Calculated properties

| compound | space group | case | theory | remark | result | experimental value |
|---|---|---|---|---|---|---|
| MgCu2-type CeAl2 | - | - | r2SCANh | - | net moment 0.43 μB/atom | - |
| Na2SrGeS4 | R3c | - | DFT (PBE) | - | energy of formation -1.19 eV/atom | - |
| Ni3TeO6 | R3 | - | PBE0 | - | Debye temperature 561 K | - |
| celestine (SrSO4) | Pnma | - | r2SCAN0 | - | static permittivity 15.8 | static permittivity = 11.5 |
| Zn4Si2O7(OH)2·H2O | Imm2 | - | r2SCAN meta-GGA | - | volume 11.5 Å³/atom | volume = 11.53 Å³/atom (diffraction) |
| InSb2S4Cl | C2/m | on the r2SCAN+rVV10 structure | PBEsol with ACBN0's U's | - | calculated band gap 1.80 eV | band gap = 1.8 eV (UV-vis diffuse reflectance) |
| c-ZrO2 | - | - | r2SCAN+D4 | - | TO phonon at Γ 248 cm⁻¹ | zone-centre TO phonon = 354 cm⁻¹ (fluorite) |
| TbInO3 | P6_3cm | - | r2SCANh | - | energy of formation -2.87 eV/atom | - |
| Ni2MnGa | Fm-3m | - | DFT (PBEsol) | - | spin moment of Ni 0.37 μB; spin moment of Mn 3.19 μB | ordered moment = 0.24 μB (L2_1, for Ni, extrapolated to 0 K by fit, polarised neutron scattering), ordered moment = 3.86 μB (L2_1, for Mn) |
| α-CaSiN2 | - | - | B3LYP | - | volume 12.3 Å³/atom | volume = 12.11 Å³/atom (150 K, diffraction) |
| InTe | Fm-3m | - | BLYP | - | volume 34.2 Å³/atom | volume = 29.22 Å³/atom (diffraction) |
| CaI2 | P-3m1 | - | DFT (PBEsol) | - | lattice constant c 7.093 Å | a = 4.489, c = 6.964 Å (hexagonal) |
| chalcostibite CuSbS2 | - | - | r2SCAN-L | without LO-TO splitting | top optical phonon 332 cm-1 | CuSbS2 (orthorhombic chalcostibite, Pnma): highest zone-centre phonon = 332 cm⁻¹ (film, Raman spectroscopy) |
| VAu2 | Cmcm | - | DFT (PBEsol) | in its own antiferromagnetic order | net moment 0.00 μB/atom | - |
| 2-MnP4 | - | r2SCAN-optimized structure | DD-RSH-CAM | - | calculated least direct gap 1.94 eV | MnP4 (monoclinic 8-layer (8L), C2/c): band gap = 0.28 eV (single crystal, thermal gap, twice the resistivity activation energy, resistivity vs temperature) |
| La3LuSe6 | Pnnm | - | DFT (PBE) | - | volume 27.6 Å³/atom | volume = 26.68 Å³/atom (193 K, diffraction) |